Simulation summary

## C38H52N2Te2 [No. 2]
rVV10 results
remark: doubtful: the cell isn't fully relaxed
m_e*: 1.91 mₑ

## Bi4SSeTe4 [No. 160], +2% uniaxial strain along [11-20], other dimensions held
BEEF-vdW results
theoretical minimum direct band gap: 0.216 eV

## C6H18Cl2N2Pd [No. 12]
rVV10 results
enthalpy of formation: -0.3 eV atom⁻¹

## Rb3TaS4 [No. 217], on the lattice of Rb3TaSe4
HSE06 hybrid DFT results
average distance from each atom to its closest neighbor: 2.716 Å
average distance from the S site to its first coordination shell: 2.284 Å

## 1T-PdSe2 [P-3m1], -1% uniaxial strain along [1-100]
PET-OMat-S (machine-learned potential) results
energy relative to the unstrained structure: 0.468 meV atom⁻¹
uniaxial stress σ (positive in tension): -0.791 GPa

## Mg2Ge3ZnS6 [No. 10]
PET-OMAD-S (machine-learned potential) results
volume per atom: 18 Å^3/atom

## C3H3BrN2O3 [No. 11], -0.5% biaxial strain in the (100) plane
rVV10 results
remark: doubtful
harmonic mean of the directional hole effective masses: 2.882 mₑ

## In7P2As4Sb [No. 160]
r2SCAN meta-GGA results
enthalpy of formation: -0.3 eV atom⁻¹

## Dy2RePt3Si4 [P-4m2]
r2SCAN meta-GGA results
net magnetization: 1.0 μB per atom

## VCu [Pm-3m]
r²SCAN+rVV10 results
electronic density of states near the Fermi level (within about 0.2 eV): 0.773 states/eV per atom
mean Fermi velocity ⟨v_F⟩: 2.191 10⁵ m/s

## Pt3Ni3Zn2 [No. 47]
DFT (PBEsol) results
enthalpy of formation: -0.3 eV atom⁻¹

## Ba2NiO4 [No. 227]
PBEsol+U results
net magnetization: 0.6 μB per atom

## Ru2CuAl6 [C2/m], -1.2% uniaxial strain along [100]
SevenNet-l3i5 (machine-learned potential) results
remark: doubtful: it relaxed to a cell whose proportions differ from the given one's by over 8%
volume per atom: 14 Å^3/atom

## Ca2BiNbO6 [No. 12], -3% uniaxial strain along [010]
mBEEF results
remark: doubtful
m_e*: 0.52 mₑ

## Au8AgSn2 [No. 12], -1% uniaxial strain along [100]
DFT (PBEsol) results
volume per atom: 18 Å^3/atom

## Ta5Nb4 [No. 139], +1.5% uniaxial strain along [001]
r2SCAN meta-GGA results
volume per atom: 18 Å^3/atom

## Y2Cu3Al [No. 166]
r2SCAN meta-GGA results
enthalpy of formation: -0.3 eV atom⁻¹

## AgInSe2 [No. 84]
WC results
theoretical band gap: 2.3 eV
expt.: AgInSe2 (I-42d): band gap = 1.22 eV (single crystal, 295 K, optical absorption edge)

## Pd10CdGaAs2 [No. 47], +0.5% biaxial strain in the (100) plane
DFT (PBEsol) results
volume per atom: 16 Å^3/atom

## BaReF6 [No. 166]
r2SCAN meta-GGA results
remark: doubtful
m_e*: 4.17 mₑ

## In3GaN4 [No. 221]
PET-OMAD-S (machine-learned potential) results
aggregate compressional wave velocity V_P: 6.260 km/s
isotropic aggregate V_S: 3.608 km/s
θ_D from elastic constants: 522.0 K

## NiSeO3 [Pnma], -3% biaxial strain in the (001) plane
DFT (PBEsol) results
remark: not the ground state; doubtful
m_e*: 1.93 mₑ

## Ba2MgHgAs4 [I-4m2]
r2SCAN meta-GGA results
volume per atom: 27 Å^3/atom

## Ta2CrMo [No. 123]
MACE-MPA-0 (machine-learned potential) results
remark: without LO-TO splitting
top zone-centre optical mode: 249 1/cm